| Crystal | Space group | System | Method | Remark | Atomic volume [Å3/atom] | experimental value |
|---|---|---|---|---|---|---|
| CuRuIrTi | No. 47 | - | SOGGA11 | - | 14.1 | - |
| Zn2CdHgS3Se | Pm | - | DFT-r2SCAN | - | 23.2 | - |
| rock salt germanium(II) selenide | - | - | DFT-r2SCAN | doubtful: the cell's symmetry or starting geometry may have kept it from a lower structure | 22.2 | GeSe (Pnma): volume 22.57 Å³/atom (diffraction) |
| MoWZr | No. 107 | - | DFT-PBEsol | - | 17.2 | - |
| Ag2In2SeS3 | C2 | - | DFT (LDA) | - | 24.1 | - |
| La4NiAl3 | Pmm2 | - | DFT-r2SCAN | - | 27.7 | - |
| Mo4Al3 | P6/mmm | - | DFT-PBEsol | - | 14.7 | - |
| AgRbTe | No. 194 | - | SCAN | - | 34.0 | - |
| ordered Cd0.25Zn0.75Se0.5Te0.5 | No. 160 | +0.75% uniaxial strain along [11-20] | DFT-HSE06 | - | 27.6 | - |
| ordered Hf0.5Ti0.5Si2C3 | No. 8 | - | PET-MAD-S 1.6 (machine-learned potential) | - | 11.5 | - |
| CoAuNa2O4 | No. 8 | +1.5% biaxial strain in the (100) plane | DFT-HSE06 | - | 14.8 | - |
| In4SnSb | P4mm | - | DFT-HSE06 | - | 27.9 | - |
| SnRaNa2Se4 | No. 121 | - | PET-MAD-S 1.6 (machine-learned potential) | - | 31.5 | - |
| Ge3N2O3 | No. 63 | - | DFT-r2SCAN | - | 10.6 | - |
| cobaltous oxide | No. 131 | - | DFT-PBEsol | - | 9.2 | CoO (Fm-3m): volume 9.68 Å³/atom (diffraction) |
| La2SrSe2F4 | No. 139 | - | DFT-HSE06 | - | 19.1 | - |
| Pt2Nb2Sr | No. 139 | - | DFT (LDA) | - | 20.7 | - |
| L11 CuPt | - | - | DFT-PBEsol | - | 13.4 | - |
| SnPt2Ba2SbGe4 | No. 38 | - | DFT-HSE06 | - | 23.4 | - |
| ordered W0.5Mo0.5S2 | No. 187 | -3% uniaxial strain along [11-20] | BEEF-vdW | - | 19.1 | - |
| NiSrF6 | No. 166 | at 4 GPa | DFT-r2SCAN | - | 11.5 | NiSrF6 (R-3m) at ambient pressure: volume 12.02 Å³/atom (diffraction) |
| Ru2SrGeP | No. 107 | - | DFT-PBEsol | - | 17.8 | - |
| Sn3SiGe4 | P-43m | - | GFN1-xTB (tight binding) | - | 26.7 | - |
| PdV2 | No. 129 | at 4 GPa | PET-OMat-S (machine-learned potential) | - | 13.8 | - |